When a (110) film of InAs (about 9 Å thick) is calculated with HSE06@PBE, the calculated band gap is 1.27 eV.
When the (0001) surface of Mo2P2O (R-3m) (12.4 Å film) is calculated with PBE, the calculated band gap is 0.00 eV.
When the fluorite-type barium fluoride (111) surface (18.0-Å-thick slab) is calculated with PBEsol, the calculated band gap is 6.15 eV. In experiments on bulk BaF2 (Fm-3m), the band gap is 10.5 eV.
We ran HSE06@PBE on sphalerite (zinc sulfide) and found that its calculated band gap is 3.40 eV. Measurements on ZnS (F-43m) find a band gap of 3.6 eV (β, 0 K).
We ran LDA on Ag1 Ge1 La3 S7 (P6_3) and found that its calculated band gap is 1.83 eV. Experiment gives it a band gap of 2.5 eV (hexagonal).
When the (110) surface of SiO2 (I-4) (12.5 Å film) is calculated with PBE, the calculated band gap is 3.71 eV. Experiment gives bulk SiO2 (quartz, P3121) a band gap of 9.0 eV (approximate).
When an isolated sheet of lead chloride is calculated with HSEsol, the calculated band gap is 3.91 eV.
We ran revPBE+D3(BJ) on the ordered Ga0.5Al0.5N (100) surface (Pmn2_1) (4.8-Å-thick slab) and found that its calculated band gap is 1.63 eV.
We ran r2SCANh on GeO2 (P6322) and found that its calculated band gap is 4.46 eV. In the lab, GeO2 (rutile, P42/mnm) shows a band gap of 4.68 eV (10 K, optical absorption).
When ordered BeSe0.25S0.75 (P-43m) is calculated with PBEsol, the calculated band gap is 2.50 eV.
When a (11-20) film of GaP (about 8 Å thick, with Sb for the outermost P) is calculated with PBE+D3, the calculated band gap is 1.33 eV.
When WMoTe4 (C2/m) is calculated with HSE06@PBE, the calculated band gap is 1.16 eV.
We ran r2SCAN on ordered In0.2Al0.8P0.5Sb0.1As0.4 (Cm) and found that its calculated band gap is 1.08 eV.
When the Al4 Cu1 W1 (110) surface (Cmme) (6.7-Å-thick slab) is calculated with r2SCAN+SOC, the calculated band gap is 0.00 eV.
When the La1 Lu1 O6 Y2 (010) surface (Cm) (5.5-Å-thick slab) is calculated with PBEsol, the calculated band gap is 2.46 eV.
When an isolated sheet of ordered BiSbTe0.5Se2.5 is calculated with HSE06, the calculated band gap is 1.11 eV.
When cubic zirconia is calculated with r2SCAN+rVV10, the calculated band gap is 3.87 eV. As measured, it has a band gap of 5.8 eV (cubic fluorite, indirect).
When a sheet of WMoS2O2 is calculated with HSE06, the calculated band gap is 1.89 eV.
We ran PBE0@PBE on Al1 Ga5 N6 (P31m) and found that its calculated band gap is 4.00 eV.
When the yellow-phase cesium lead iodide (010) surface (9.5-Å-thick slab) is calculated with GLLB-SC, the calculated band gap is 4.60 eV.
We ran r2SCAN on the (10-10) surface of RuIr2NiAl4 (R-3m) (6.0 Å film) and found that its calculated band gap is 0.00 eV.
We ran PBE on the (100) surface of CaTa2O6 (P42/mnm) (9.8 Å film) and found that its calculated band gap is 2.97 eV. In experiments on bulk CaTa2O6 (phase not stated), the band gap is 4.0 eV.
When ordered Mg2Sn0.5Si0.5O4 (F-43m) is calculated with PBE, the calculated band gap is 2.76 eV.
We ran PBE on the carbon (110) surface (Fd-3m) (H-terminated 10.1 Å slab) and found that its calculated band gap is 2.07 eV. As measured, bulk C (diamond, Fd-3m) has a band gap of 5.47 eV.
When the Ge1 O4 Ti1 (100) surface (Cmmm) (6.4-Å-thick slab) is calculated with B3LYP, the calculated band gap is 4.63 eV.
When Sb2Se2Te (R-3m) is calculated with PBE+D3(BJ) (remark: doubtful: the gap is so narrow that the bands may be crossed or inverted), the calculated band gap is 0.13 eV.
We ran PBEsol on a (110) film of Li (about 10 Å thick) and found that its calculated band gap is 0.00 eV.
We ran LDA on the Al1 B1 Sb2 (11-20) surface (R3m) (6.1-Å-thick slab) and found that its calculated band gap is 0.00 eV.
When As3 B5 Ga1 Sb3 (Cm) is calculated with r2SCAN, the calculated band gap is 0.00 eV.
We ran HSE03 on ordered Hg0.5Zn0.5Se0.5Te0.5 (R3m) and found that its calculated band gap is 0.36 eV.
We ran HSE06@PBE on the Al1 Ga2 P3 (100) surface (I-4m2) (3.9-Å-thick slab) and found that its calculated band gap is 2.81 eV.
When an isolated sheet of gallium nitride is calculated with PBEsol, the calculated band gap is 2.33 eV.